First-principles data

At the GGA-PBEsol level, zinc-blende BN shows an atomic volume of 5.9 Å^3/atom. Measurements on it find a volume of 5.91 Å³/atom (diffraction).